DFT results

At the DFT (PBE) level, a sheet of 1T-NbSe2 [P-3m1] (1 layer) shows a theoretical band-gap energy of 0.00 eV. Experiment gives bulk NbSe2 (P63/mmc) a band gap of 0 eV (a metal, no gap). At the rev-vdW-DF2 level, ordered Hf0.5Zr0.5Se2 [R-3m] shows a theoretical band-gap energy of 0.00 eV. According to DFT (PBE), a Li3Al2GaO6(10-10) slab [P31m] (4.6 Å slab) has a theoretical band-gap energy of 2.23 eV. At the DFT (LDA) level, an atomically thin sheet of ordered In0.5Ga0.5S0.5Se0.5 [R3m] (layer count 2) shows a theoretical band-gap energy of 1.16 eV. According to DFT (PBE), the (001) surface of Ta2TiGe2Si4 [C222] (20.1 Å film) has a theoretical band-gap energy of 0.00 eV. According to DFT (r2SCAN), ScTaO4 (scandium orthotantalate) [C2/c] has a theoretical band-gap energy of 4.27 eV. According to DFT (LDA), a sheet of γ-GaSe [R3m] (4 layers) has a theoretical band-gap energy of 1.19 eV. When GaSe (R3m) is measured, the band gap is 3.5 eV (film, doped, 1 layer, 77 K, Scanning tunnelling spectroscopy). At the HSE06@PBE level, a layered hexagonal aluminium nitride(11-20) slab (16.5 Å slab) shows a theoretical band-gap energy of 3.19 eV. Experimentally, bulk AlN (wurtzite, P63mc) has a band gap of 6.0 eV (300 K). According to hybrid DFT (HSE06), Al6As4SbP [Cm] has a theoretical band-gap energy of 1.94 eV. According to hybrid DFT (HSE06), an ordered HgSe0.8Te0.2(1 0 0) slab [I-4m2] (8.8 Å slab) has a theoretical band-gap energy of 1.19 eV. According to HSE06@PBE, yttrium hafnate pyrochlore has a theoretical band-gap energy of 4.97 eV. At the RPBE level, an ordered Zr0.5Ti0.5Si2(1 1 0) slab [F222] (6.4 Å slab) shows a theoretical band-gap energy of 0.00 eV. At the DFT (PBEsol) level, C (carbon) [R-3] shows a theoretical band-gap energy of 3.31 eV. Experiment gives C (diamond, Fd-3m) a band gap of 5.4 eV (298 K). According to DFT (PBE), an ordered Sn0.5Ge0.5S(0 1 0) slab [Cm] (7.9 Å slab) has a theoretical band-gap energy of 1.05 eV. According to hybrid DFT (HSE06), Cs2O (dicesium oxide) [R-3m] has a theoretical band-gap energy of 1.39 eV. When it is measured, the band gap is 2.0 eV (n-type). At the hybrid DFT (HSE06) level, Be4SeS3 [P-43m] shows a theoretical band-gap energy of 3.60 eV. At the HSE06@PBE level, BaTeO3 (barium tellurite) [P21/m] shows a theoretical band-gap energy of 3.87 eV. In experiments on it, the band gap is 3.7 eV (powder, diffuse reflectance). According to DFT (PBEsol), an ordered MgSe0.75Te0.25(0 1 0) slab [Cm] (10.8 Å slab) has a theoretical band-gap energy of 2.53 eV. At the HSE06@PBE level, a rock-salt calcium monoselenide(0 0 1) slab (8.8 Å slab) shows a theoretical band-gap energy of 3.34 eV. Experimentally, bulk CaSe (NaCl type, Fm-3m) has a band gap of 3.85 eV (single crystal, 2 K, indirect, X conduction band to Γ valence band). At the GFN1-xTB (tight binding) level, Nb2TiMoS8 [Pm] shows a theoretical band-gap energy of 0.00 eV. At the HSE06@PBE level, an atomically thin sheet of 3R-molybdenum(IV) selenide (1L nanosheet) shows a theoretical band-gap energy of 1.95 eV. In the lab, MoSe2 (R3m) shows an optical gap of 1.54 eV (nanostructure, 1 layer, photoluminescence). According to DFT (PBE), the (001) surface of AlSc2N3 [I4/mmm] (6.5 Å film) has a theoretical band-gap energy of 0.80 eV. According to DFT (r2SCAN), an A-type gadolinium sesquioxide(0001) slab (17.3 Å slab) has a theoretical band-gap energy of 4.30 eV. When bulk Gd2O3 (cubic, Ia-3) is measured, the band gap is 5.4 eV. According to DFT (PBE), GaPO4 [C2221] has a theoretical band-gap energy of 4.79 eV. In the lab, GaPO4 (P3121) shows a band gap of 7.1 eV.